According to DFT-PBEsol, Mn4HgO5 (space group I4/m) has a volume of 11.7 Å³ per atom. At the r²SCAN+SOC level, Lu$_3$In$_5$ (space group No. 65) shows a volume of 24.2 Å³ per atom. According to SevenNet-l3i5+D3(BJ) (machine-learned potential), Ga$_2$Al$_5$P$_7$ (space group No. 160) (-1% uniaxial strain along [11-20]) has a volume of 20.1 Å³ per atom. According to DFT-PBEsol, TiW$_2$Ga$_3$ (space group No. 65) has a volume of 15.0 Å³ per atom. At the TM level, RuIr$_2$Si$_2$ (space group No. 164) shows a volume of 13.9 Å³ per atom. At the DFT-PBEsol level, La$_2$Pt$_4$InCd$_3$ (space group No. 115) shows a volume of 21.6 Å³ per atom. According to PET-OMat-S+D3(BJ) (machine-learned potential), LiY$_2$RuO$_6$ (space group No. 12) (at 10 GPa) has a volume of 10.5 Å³ per atom. According to PET-OMAD-S+D3(BJ) (machine-learned potential), Ga$_4$B$_3$As$_7$ (space group No. 160) (+2% biaxial strain in the (0001) plane) has a volume of 18.7 Å³ per atom. At the DFT-PBEsol level, Zr6IrSe2 (space group P-62m) shows a volume of 19.4 Å³ per atom. According to DFT-r2SCAN, MnFeIr$_2$Co$_2$In$_2$ (space group No. 115) (P-4m2 order with 33% unlike pairs) has a volume of 14.6 Å³ per atom. Experiment gives AlPO4 (P3121) a volume of 12.89 Å³/atom (diffraction). At the MS1 level, CrVO4-type aluminum phosphate shows a volume of 9.8 Å³ per atom. At the DFT (LDA) level, Al$_2$B$_2$P$_3$Sb (space group No. 156) shows a volume of 16.4 Å³ per atom. At the WC level, La$_2$NiCu (space group No. 38) shows a volume of 22.5 Å³ per atom. At the DFT-PBEsol level, MoWCr10 (space group P-1) shows a volume of 11.9 Å³ per atom. According to DFT-HSE06, K2Ag (space group P6/mmm) has a volume of 41.4 Å³ per atom. According to PET-OMat-S (machine-learned potential), Co$_2$AgCu$_2$ (space group No. 107) has a volume of 12.7 Å³ per atom.